crystal, symmetry, system, theory, remark, result, experiment
HfNI, R-3m, "sheet, 1 layer", PBE, -, ionization potential (IP) 5.0 eV, -
γ-GaSe, R3m, "sheet, 2 layers", revPBE+D3(BJ), -, ionization potential (IP) 5.4 eV, GaSe (P-6m2): ionisation energy 5.4 eV (ultraviolet photoemission in ultrahigh vacuum)
(11-20) ordered Ga₀.₂Al₀.₈Sb surface, "R3m, #160", thickness t = 8.7 Å, PBEsol, -, specific surface energy 0.6 J/m², -
SnGeO4, P21/c, "(010) surface, 4.6 Å film", PW91, doubtful: it includes the strain energy of another functional's geometry, specific surface energy 0.9 J/m², -
Ag6InSn, Pmm2, "Ge substituting for In, 1 in 4", PBE, -, average DOS within approximately ±0.4 eV of the Fermi level 0.308 states/eV per atom, -
SnHfS₄, "Pc, #7", -, AM05, doubtful: the gap is so narrow that the bands may be inverted, hole effective mass (harmonic mean over directions) 0.550 m0, -
TiO₂(B), -, "(100) surface, thickness t = 11.6 Å", PBEsol, doubtful: the cell's symmetry or starting geometry may have kept it from a lower structure, ionization potential (IP) 6.1 eV, TiO2 (phase not stated): ionisation energy 7.3 eV
NiCrAs, "P-62m, #189", "silicon dopant on an arsenic site (next to 3 Cr and 6 Ni), 1/9 substitution", MACE-MPA-0 (machine-learned potential), -, substitutional energy -0.7 eV, -
(10-10) hexagonal diamond Si surface, -, 13.3 Å film with H-terminated surfaces, BLYP, -, calculated smallest direct gap 0.904 eV, "bulk Si (Fd-3m): smallest direct gap 3.5 eV (single crystal, approximate)"
Ru₂LaSi₂, "I4/mmm, #139", "neutral ruthenium vacancy, 25-site supercell, all Δμ = 0 relative to the elemental phases", rev-vdW-DF2, doubtful: it includes the strain energy of another functional's geometry, E_f 2.3 eV, -
TiZrS₂Se₂, "P3m1, #156", -, PBE0, -, calculated widest DOS gap near the Fermi level E_F 1.158 eV; calculated highest occupied to lowest unoccupied eigenvalue gap 1.158 eV, -
rock-salt YSb, Fm-3m, "La substituting for Y, 1 in 16", WC, -, average DOS within approximately ±0.4 eV of the Fermi level 0.160 states/eV per atom, -
Zn₅HgSe₆, "Pm, #6", "neutral selenium vacancy (site 3 of 6), 24-site supercell, all Δμ = 0 relative to the elemental phases", r2SCAN, -, E_f 4.1 eV, -
(110) Al₂CuNi surface, "P4/mmm, #123", thickness t = 6.2 Å, PBEsol, -, work function 4.7 eV, -
Bi₂Sb₂S₃Te₃, "Cm, #8", "sheet, 2 layers thick", PBE+D3(BJ), -, calculated smallest direct gap 0.510 eV, -
HfTiSiGe, Pm, "As substituting for Ge (9-fold site), 25% As", SCAN, -, average DOS within approximately ±0.4 eV of the Fermi level 0.357 states/eV per atom, -
(100) orthorhombic SnAg₃ surface, -, thickness t = 9.6 Å, r2SCAN, -, average DOS within approximately ±0.2 eV of the Fermi level 0.266 states/eV per atom, -
MoTi₃N₂, "Imm2, #44", -, SevenNet-l3i5 (machine-learned potential), -, bulk modulus K 203 GPa, -
molybdomenite (PbSeO₃), -, "sheet, 1-layer", LDA, -, ionization potential (IP) 6.3 eV, -
Al₆P₅As, "P3m1, #156", -, PBEsol, -, unit-cell edge length a 3.893 angstrom; c-axis length 19.07 angstrom, -
1T-HfSe₂, "P-3m1, #164", "sheet, 5 layers thick", PBE+D3(BJ), -, calculated smallest direct gap 1.374 eV, "bulk HfSe2 (1T, P-3m1): smallest direct gap 2.02 eV (reflectivity)"
Ti2TaVO8, P1, -, PBEsol, doubtful: it includes the strain energy of another functional's geometry, ΔE_mix vs. Pc TiVO₄ and Pc TiTaO₄ -35.70 meV/atom, -
(11-20) ordered PbS₀.₅Te₀.₅ surface, "R-3m, #166", thickness t = 4.4 Å, r2SCAN, -, ionization potential (IP) 5.0 eV, -
(010) double perovskite RuLa₂LiO₆ surface, -, thickness t = 11.6 Å, PET-OMat-S (machine-learned potential), not the ground state, specific surface energy 1.0 J/m², -